DFT results

With PET-MAD-S 1.6 (machine-learned potential), we obtain for WPt5 [R32] an atomic volume of 15.3 A^3/atom.
With DFT-PBEsol, we obtain for La4MgIn3 [R-3m] an atomic volume of 29.7 A^3/atom.
Calculations on CsCaBr3 [Cmcm] with DFT-PBEsol yield an atomic volume of 34.7 A^3/atom.
Calculations on RbK2Br3 [P-3m1] with PET-MAD-S 1.6 (machine-learned potential) yield an atomic volume of 37.9 A^3/atom.
With SevenNet-l3i5 (machine-learned potential), we obtain for YTiCu3Pd3 [Pm] an atomic volume of 15.7 A^3/atom.
Calculations on Pd3V2S8 [P-3m1] with rVV10 yield an atomic volume of 23.0 A^3/atom.
With rev-vdW-DF2, we obtain for Bi3GaS3TeSe2 [Pm] an atomic volume of 28.1 A^3/atom.
Calculations on K4Ag2SbBi [Amm2] with PBEsol+U yield an atomic volume of 33.9 A^3/atom.
Calculations on ordered Mg0.1Zn0.4Cd0.1Hg0.4Se0.4Te0.6 [P1] with DFT-r2SCAN yield an atomic volume of 29.9 A^3/atom.
Calculations on RbAgHgTe2 [C2/m] with DFT-PBEsol yield an atomic volume of 33.8 A^3/atom.
Calculations on Ti4AuGaC2 [P-6m2] with MACE-MPA-0 (machine-learned potential) yield an atomic volume of 13.9 A^3/atom.
With PET-OMat-S (machine-learned potential), we obtain for Zr3Ti2C4N [Imm2] an atomic volume of 11.8 A^3/atom.
Calculations on TbNi2Si2 [I4/mmm] with MACE-MPA-0 (machine-learned potential) yield an atomic volume of 15.3 A^3/atom. Measurements on it find a volume of 14.95 Å³/atom (diffraction).
With SOGGA, we obtain for La4CoPd [P2/m] an atomic volume of 28.2 A^3/atom.
Calculations on Cu3Ag3O2 [P1] with MACE-MPA-0 (machine-learned potential) yield an atomic volume of 13.4 A^3/atom.
Calculations on ordered Zr0.5Ti1.5CS [P3m1] with DFT-r2SCAN yield an atomic volume of 13.2 A^3/atom.